Formula & Symmetry & Case & Method & Remark & Result & experiment \\
\hline
orthorhombic Ge3Si5 & No. 25 & (001) biaxial strain, ε = +1.5% & PBEsol & - & strain energy per atom 4.392 meV/atom; average in-plane stress (σxx + σyy)/2 (tensile > 0) 2.200 GPa & - \\
zinc-blende InSb & F-43m & +2% uniaxial strain along [001] & revTPSS & without LO-TO splitting & highest-frequency Γ mode without LO–TO splitting 170 1/cm & unstrained InSb (zinc blende, F-43m): highest zone-centre phonon = 180 cm⁻¹ (Raman spectroscopy) \\
rhombohedral LuGa2AlO6 & No. 146 & - & MACE-MPA-0+D3(BJ) (machine-learned potential) & - & formation energy from the elements -2.80 eV per atom & - \\
tetragonal PbAl2HfO6 & No. 121 & - & PBEsol & - & mass density 8.608 g/cm³; average nearest-neighbor distance ⟨dNN⟩ 1.997 Å; unit cell dimension a 5.219 Å; lattice parameter c 7.586 Å & - \\
monoclinic Ti4Si3Ge & No. 10 & - & PET-OMat-S (machine-learned potential) & - & volume 15.1 Å^3/atom & - \\
rhombohedral Pb3HgMgTe5 & No. 160 & under 2 GPa pressure & PBE & - & unit cell dimension a 4.442 Å; lattice parameter c 54.41 Å; mass density 7.955 g/cm³; average nearest-neighbor distance ⟨dNN⟩ 3.098 Å; distance from lead to the closest atom in its first coordination shell 3.193 Å; maximum distance from Pb to its first-shell neighbors 3.252 Å & - \\
tetragonal EuMnCoAs2 & No. 119 & - & PBEsol & - & volume 16.3 Å^3/atom & - \\
cubic NiAgCuAl & No. 216 & - & EAM (force field) & - & minimum optical phonon frequency ω_min at the Γ point (imaginary modes negative) 150.3 1/cm & - \\
orthorhombic Hf2ZrMoN4 & No. 25 & - & PBE & - & formation energy from the elements -1.37 eV per atom & - \\
monoclinic InAl2AsSb2 & No. 8 & cell parameters taken from GaAl2AsSb2 & PBEsol & - & isotropic shear modulus μ (Hill approximation) 28.08 GPa; Young's modulus (Voigt–Reuss–Hill average) 74.53 GPa; Poisson's ratio (Hill) 0.327; longitudinal acoustic velocity (polycrystalline average) 4.655 km/s; polycrystalline shear wave velocity 2.360 km/s & - \\
Mo2SSe3 & - & atomically thin sheet & r²SCAN & doubtful & conduction band minimum below the vacuum level 3.76 eV & - \\
cubic Li2AuSb & No. 216 & - & PET-MAD-S 1.6 (machine-learned potential) & - & volume 17.5 Å^3/atom & volume = 16.71 Å³/atom (diffraction) \\
hexagonal Ti6AlSb & No. 187 & under 7.5 GPa pressure & r²SCAN & - & volume 16.3 Å^3/atom & - \\
orthorhombic BaPbZr2O6 & No. 25 & - & HSE06@PBE & - & theoretical E_gap 4.82 eV & - \\
alpha-Ga2O3 & - & - & PBEsol & - & unit cell dimension a 5.005 Å; lattice parameter c 13.45 Å; mass density 6.400 g/cm³; average nearest-neighbor distance ⟨dNN⟩ 1.932 Å; distance from gallium to the closest atom in its first coordination shell 1.932 Å; maximum distance from Ga to its first-shell neighbors 2.078 Å & a = 4.979, c = 13.429 Å (α (corundum type), 297 K, X-ray diffraction), density = 6.44 g/cm³ (α, X-ray density) \\
Bi2Te2S & - & atomically thin sheet, isotropic in-plane strain of +4% & PBEsol & - & directional harmonic mean hole mass ⟨1/mh*⟩⁻¹ 0.805 m_e & - \\